Simulation summary

Calculations on Pb₃Sn₂SeTe₄ (R3̄m, No. 166) with DFT-PBEsol (remark: without LO-TO splitting) yield a top zone-centre optical mode of 136 cm-1. Calculations on TaNiSi (F-43m) (+1% biaxial strain in the (001) plane) with DFT-PBEsol yield an electronic DOS in a window of about ±0.2 eV centered on the Fermi energy of 0.743 states/eV per atom, an average band velocity magnitude at E_F of 3.799 10⁵ m/s, an isotropically averaged Drude plasma energy of 4.685 eV, a basal-plane Drude plasma energy ħω_p of 4.653 eV, an ω_p ∥ c of 4.750 eV and a ρ × λ (directional average) of 9.248 10⁻¹⁶ Ω m². With DFT-PBEsol, we obtain for La3As2Bi (P-3m1) (on the lattice of Y3As2Bi) a minimum optical phonon frequency ω_min at the Γ point (imaginary modes negative) of 92.83 cm-1. Calculations on AlBNP (Pmc21) (+3% biaxial strain in the (001) plane, other dimensions held) with DFT-r2SCAN yield a calculated electronic band gap of 0.86 eV. With DFT-HSE06, we obtain for BaMoF₆ (R3̄, No. 148) a magnetization M of 0.25 μ_B/atom. With DFT-r2SCAN, we obtain for Zr₄InSiN₂ (P6̄m2, No. 187) a density of 6.741 g cm⁻³, an average nearest-neighbor distance of 2.445 Å, a lattice constant a of 3.292 Å, a lattice parameter c of 14.07 Å and an average Si-site bond length (6 nearest neighbors) of 2.788 Å. With HSE06+D3, we obtain for Mg₂Al₂S₂Se₃ (P3̄m1, No. 164) (-4.5% strain along [11̄00], no Poisson relaxation) a calculated electronic band gap of 1.93 eV. With HISS, we obtain for ZrNb₂CN₂ (I4/mmm, No. 139) an average volume per atom of 11.1 A^3/atom. Calculations on GeSi5 (P3m1) (-2.25% biaxial strain in the (0001) plane) with DFT (LDA) yield an average volume per atom of 19.4 A^3/atom. With DFT (LDA), we obtain for AuAgCl₆ (R3̄, No. 148) (under biaxial strain of -1% in the (0001) plane) an average volume per atom of 21.1 A^3/atom. Calculations on CaMgGe₃ (Pmn2₁, No. 31) with DFT-HSE06 yield a calculated electronic band gap of 0.00 eV. As measured, HgTe (F-43m) has a volume of 34.01 Å³/atom (diffraction). Calculations on HgTe (P42/mnm) with PBE0 yield an average volume per atom of 37.1 A^3/atom. Calculations on Fe₃CoMn₂ (P4/mmm, No. 123) (pressure: 5 GPa) with SevenNet-l3i5 (machine-learned potential) yield a minimum optical phonon frequency ω_min at the Γ point (imaginary modes negative) of 91.13 cm-1. With rSCAN, we obtain for BaSrLaRuO₆ (R3, No. 146) (remark: not the ground state; doubtful: it includes the strain energy of another functional's geometry) a ΔE_f of -2.67 eV atom⁻¹. Calculations on Lu₄HfZrN₆ (C2/m, No. 12) with DFT-r2SCAN yield a calculated electronic band gap of 0.00 eV. Calculations on V₂CuRuNi₂Ga₂ (C222, No. 21) with PET-OMat-S (machine-learned potential) yield a ΔE_f of -0.23 eV atom⁻¹.